Crystal	Symmetry	Method	Remark	Result	measured
AgH2F3	Immm	DFT-HSE06	-	theoretical minimum direct energy gap 4.40 eV	-
SnPbNa2F6	R3	DFT-r2SCAN	-	theoretical minimum direct energy gap 4.18 eV	-
Ti2Rb2O5	C2/m	DFT-HSE06	-	theoretical minimum direct energy gap 5.27 eV; ρ 3.84 g cm⁻³; signed distance to the hull of all other phases (positive above) -17 meV atom⁻¹	-
HfSBr2	Immm	DFT-HSE06	-	theoretical minimum direct energy gap 1.53 eV	-
BaTaO2N	P4mm	DFT-r2SCAN	-	theoretical minimum direct energy gap 1.89 eV	-
CsCl-type CsH	Pm-3m	DFT-HSE06	-	theoretical minimum direct energy gap 3.66 eV	CsH (Fm-3m): band gap = 4.4 eV (at zero pressure)
Ge2H	R-3m	HSE06+D3	-	theoretical minimum direct energy gap 1.38 eV; ρ 4.51 g cm⁻³	-
TlC2O2	C2/m	r2SCAN+rVV10	-	theoretical minimum direct energy gap 2.44 eV	-
Na3TbCl6	R3	DFT-HSE06	4f levels left out	theoretical minimum direct energy gap 6.87 eV	-
ThGeO4	I41/amd	DFT-HSE06	-	theoretical minimum direct energy gap 6.01 eV; ρ 7.14 g cm⁻³; signed distance to the hull of all other phases (positive above) -33 meV atom⁻¹	density = 7.08 g/cm³ (zircon (β), directly measured density)
Ga3ZnSb3Te	Pmm2	DFT-HSE06	-	theoretical minimum direct energy gap 0.91 eV	-
Hg4AgTe4I	Cm	HSE06+D3	-	theoretical minimum direct energy gap 0.77 eV; ρ 7.75 g cm⁻³; signed distance to the hull of all other phases (positive above) 50 meV atom⁻¹	-
YOS	P-3m1	DFT-HSE06	-	theoretical minimum direct energy gap 1.92 eV	-
W2Rb2O7	P21/c	DFT-r2SCAN	-	theoretical minimum direct energy gap 3.52 eV	-
InS	C2/m	rev-vdW-DF2	-	theoretical minimum direct energy gap 1.37 eV	InS (orthorhombic, Pnnm): smallest direct gap = 2.58 eV (single crystal, 10 K, optical absorption)
BC2N	R3m	DFT-r2SCAN	-	theoretical minimum direct energy gap 6.31 eV	-
Li4BH10N3	I213	DFT-HSE06	-	theoretical minimum direct energy gap 5.30 eV	-
TiLiCsSe3	Cmc21	DFT-HSE06	-	theoretical minimum direct energy gap 1.94 eV	-
AlLuCO	P3m1	DFT-HSE06	-	theoretical minimum direct energy gap 3.25 eV	-
NaScTiO4	Pnma	DFT-HSE06	-	theoretical minimum direct energy gap 4.25 eV	-
K2BH4Cl	P-4m2	DFT-HSE06	-	theoretical minimum direct energy gap 7.06 eV	-
HgPbF4	P4/mmm	DFT-HSE06	-	theoretical minimum direct energy gap 4.04 eV	-
KIBr2Cl2	I4cm	r2SCAN+rVV10	-	theoretical minimum direct energy gap 2.34 eV	-
TaTl2NaTe4	I-42m	DFT-HSE06	-	theoretical minimum direct energy gap 1.80 eV	-
Al2GaLi3O6	P43212	DFT-HSE06	-	theoretical minimum direct energy gap 6.01 eV	-
SrN6	I4/mmm	DFT-HSE06	-	theoretical minimum direct energy gap 4.13 eV	-
TiGe2SiO8	C2	DFT-HSE06	-	theoretical minimum direct energy gap 6.19 eV	-
6H hexagonal perovskite Ta2SrBa3O9	-	DFT-HSE06	-	theoretical minimum direct energy gap 5.73 eV	-
KNO2	Cm	DFT-HSE06	-	theoretical minimum direct energy gap 4.67 eV	-
Li2Cd2AlP3	Imm2	DFT-HSE06	-	theoretical minimum direct energy gap 2.06 eV	-
Ag2IF·H2O	P21	r2SCAN+rVV10	-	theoretical minimum direct energy gap 1.48 eV	-
TaTiInO6	Pc	DFT-HSE06	-	theoretical minimum direct energy gap 4.88 eV; ρ 7.10 g cm⁻³; signed distance to the hull of all other phases (positive above) 21 meV atom⁻¹	-